r2SCAN meta-GGA gives Th4Pa3Ru3 (P6_3mc, No. 186) an average volume per atom of 25.5 Å³ per atom.

Experiment gives RbAuBr4 (P21/c) a volume of 33.87 Å³/atom (diffraction). r2SCAN+rVV10 predicts that RbAuBr4 (C2/c) has an average volume per atom of 32.6 Å³ per atom.

r2SCAN meta-GGA predicts that K2LiRh (Fm-3m, No. 225) has an average volume per atom of 28.6 Å³ per atom.

r2SCAN+U predicts that Na2Cr2TiO6 (Cm) has an average volume per atom of 11.3 Å³ per atom.